Simulation summary

[DFT-r2SCAN] zinc indium oxide (Zn3In2O4) in R-3m: formation energy per atom = -1.42 eV atom⁻¹
[DFT-r2SCAN] LiTaO3 in Pnma: formation energy per atom = -2.83 eV atom⁻¹ [expt.: LiTaO3 (hexagonal, R3c): formation enthalpy -1419.2 kJ/mol (298 K)]
[DFT-r2SCAN] Ir2O2F3 in Imm2: formation energy per atom = -1.23 eV atom⁻¹
[r2SCAN+rVV10] Bi2NiS5 in P-1: formation energy per atom = -0.36 eV atom⁻¹
[r2SCAN+rVV10] ScSbSe2 in C2/m: formation energy per atom = -1.23 eV atom⁻¹
[r2SCAN+U] LiMgMnMoO4 in I-4m2: formation energy per atom = -2.27 eV atom⁻¹
[r2SCAN+rVV10] Cu2NiWS5 in P21/m: formation energy per atom = -0.51 eV atom⁻¹
[r2SCAN+U] lithium nickel gallium oxide (LiNi2Ga3O7) in C2/m: formation energy per atom = -1.31 eV atom⁻¹
[r2SCAN+rVV10] phosphorus pentasulfide in P6_3mc: formation energy per atom = -0.19 eV atom⁻¹ [expt.: P4S10 (P-1): formation enthalpy -364 kJ/mol, or -0.269 eV/atom (298 K)]
[r2SCAN+rVV10] wurtzite magnesium telluride: formation energy per atom = -1.03 eV atom⁻¹ [expt.: formation enthalpy -208 kJ/mol (powder, tabulated experimental enthalpy)]
[DFT-r2SCAN] Ba3B2 in I4/mmm: formation energy per atom = 0.01 eV atom⁻¹
[DFT-r2SCAN] boron carbide in Cm: formation energy per atom = -0.13 eV atom⁻¹ [expt.: B4C (R-3m): formation enthalpy -71 kJ/mol, or -0.147 eV/atom (298 K)]
[DFT-r2SCAN] zinc rhodium iridium sulfide (Zn2RhIr3S8) in P-43m: formation energy per atom = -0.66 eV atom⁻¹
[DFT-r2SCAN] Al3CO2 in P2_1/c: formation energy per atom = -1.88 eV atom⁻¹
[DFT-r2SCAN] SrMgFe2 intermetallic in Immm: formation energy per atom = 0.17 eV atom⁻¹
[r2SCAN+rVV10] zinc platinum sulfide (ZnPtS2) in P-4m2: formation energy per atom = -0.70 eV atom⁻¹